Computed values

Formula  Symmetry  System  Theory  Remark  Result  experiment
PtCuCo  No. 216  -  PBE  -  ΔE_f 0.46 eV per atom  -
Hg4SSeTe2  P-42m  -  PBEsol+D3  -  theoretical band gap E_g 0.00 eV  -
GeSnO4  P21/c  -0.8% biaxial strain in the (001) plane  rigid-ion Morse (force field)  -  lowest q = 0 optical phonon frequency ν_opt (minus sign if imaginary) 156.5 cm-1  -
alpha-quartz SiO2  P3221  -1.2% uniaxial strain along [0001]  BKS (force field)  -  volume 12.6 Å³ per atom  unstrained SiO2 (P3221): volume = 12.56 Å³/atom (diffraction)
ordered KCl₀.₇₅Br₀.₂₅  No. 47  -2.4% isotropic strain within the (010) plane  LDA  -  effective mass of electrons 0.35 m₀  -
wurtzite InN  P63mc  -  LDA  -  lattice parameter a 3.498 angstrom; c-axis lattice parameter 5.655 angstrom; ρ 7.139 g cm⁻³; mean NN distance 2.133 angstrom  a = 3.533, c = 5.693 Å (300 K), density = 6810 kg/m³ (wurtzite, 300 K)
tetrataenite (NiFe)  -  -  PBEsol  -  DOS near E_F (about ±0.2 eV) 0.626 states/eV per atom; average v_F 4.536 10⁵ m/s; spin polarization near E_F -27.58 %; largest on-site spin moment 2.530 Bohr magnetons  Fe0.5Ni0.5 (alloy, Fm-3m): ordered moment = 2.6 μB (for Fe, neutron diffraction and magnetometry)
calcium carbodiimide  No. 166  +2.4% [112̄0] uniaxial strain  PBE  without LO-TO splitting  top zone-centre optical mode 2044 cm-1  unstrained CaCN2 (R-3m): highest zone-centre phonon = 2031 cm⁻¹ (powder, IR absorption)
MgO  Fm-3m  +2.4% biaxial strain in the (111) plane, other dimensions held  PBE  -  mean NN distance 2.158 angstrom; distance from magnesium to the closest atom in its first coordination shell 2.158 angstrom; first-shell Mg bond distance (max.) 2.158 angstrom  -
AuInO₂  No. 166  -1% [112̄0] uniaxial strain  PBEsol  -  DOS near E_F (about ±0.2 eV) 0.167 states/eV per atom; average v_F 1.951 10⁵ m/s; energy difference ΔE with respect to the unstrained lattice 0.658 meV atom⁻¹; tension-positive uniaxial stress -1.225 GPa  -
Li2Se  Fm-3m  -  PW91  -  volume 18.4 Å³ per atom  volume = 18.05 Å³/atom (diffraction)
filled skutterudite LaFe₄P₁₂  -  -0.8% [111] uniaxial strain  PBE  -  lattice parameter a 7.834 angstrom; ρ 5.070 g cm⁻³; mean NN distance 2.296 angstrom; distance from phosphorus to the closest atom in its first coordination shell 2.248 angstrom; first-shell P bond distance (max.) 2.379 angstrom; mean transverse strain ε_trans 0.164 %  unstrained LaFe4P12 (Im-3): density = 5.08 g/cm³ (X-ray density, X-ray diffraction); unstrained LaFe4P12 (filled skutterudite, Im-3): a = 7.832 Å
TiHf₂NbSe₈  No. 35  -  r2SCAN  -  volume 24.6 Å³ per atom  -
titanium(IV) oxide(B)  No. 12  -2% [010] uniaxial strain  PBEsol  -  effective mass of electrons 1.93 m₀  unstrained TiO2 (anatase, I41/amd): electron mass = 1 m_e (single crystal)
BaSc2ZrO6  R32  -  MACE-MPA-0 (machine-learned potential)  without LO-TO splitting  top zone-centre optical mode 704 cm-1  -
CrMoN₂  No. 156  -  rSCAN  doubtful  DOS near E_F (about ±0.2 eV) 0.539 states/eV per atom  -